Computed values

Compound & Symmetry & System & Theory & Result & lab value \\
\hline
cadmium mercury zinc telluride (CdHg$_{2}$Zn$_{2}$Te$_{5}$) & R3m & - & DFT (r2SCAN) & cell volume per atom 32.6 A^3/atom & - \\
Ca$_{4}$MgZnP$_{2}$As$_{2}$ & Cm & - & DFT (PBEsol) & heat of formation -1.04 eV atom⁻¹ & - \\
ilmenite-type ZnSnO3 & R-3 & - & DFT-LDA & calculated energy gap 1.56 eV & band gap 3.7 eV (powder, optical absorption) \\
W-Pt compound W$_{5}$Pt & Cmmm & - & DFT (r2SCAN) & elastic Debye temperature θ$_{D}$ 286.5 K & - \\
Mg-Cd-Zn compound MgCdZn$_{2}$ & I-4m2 & - & DFT (PBEsol) & lowest zone-center optical phonon frequency (negative if imaginary) 88.69 cm⁻¹; phonon-limited in-plane resistivity ρ$_{ab}$ at 300 K 7.243 μΩ cm; ρ$_{ph}$(300 K) along c 8.166 μΩ cm; electron-phonon coupling parameter 0.580; mean free path l$_{e}$ of conduction electrons at 300 K 11.11 nm & - \\
Sn4Ge7Si & P3m1 & - & PET-OMat-S (machine-learned potential) & cell volume per atom 27.6 A^3/atom & - \\
Tl2Cu6Se3S & Cm & - & DFT (PBEsol) & cell volume per atom 18.4 A^3/atom & - \\
sodium lithium cadmium oxide (NaLiCdO$_{2}$) & C2/m & biaxially strained by +0.75% in the (001) plane & DFT (r2SCAN) & calculated E$_{g}$ (direct) 1.495 eV & - \\
gallium tin bismuth selenide (Ga$_{4}$SnBi$_{2}$Se) & I-42m & using the Ga$_{4}$SnSb$_{2}$Se cell parameters & DFT (r2SCAN) & lowest zone-center optical phonon frequency (negative if imaginary) 38.28 cm⁻¹ & - \\
GeGaAsTe & P3m1 & - & RPA@r2SCAN & heat of formation -0.20 eV atom⁻¹ & - \\
SiSeSF$_{5}$ & Cm & - & DFT-LDA & cell volume per atom 14.1 A^3/atom & - \\
Hf-Cu compound Hf$_{3}$Cu & P4/mmm & - & hybrid DFT (HSE06) & lowest zone-center optical phonon frequency (negative if imaginary) 80.89 cm⁻¹ & - \\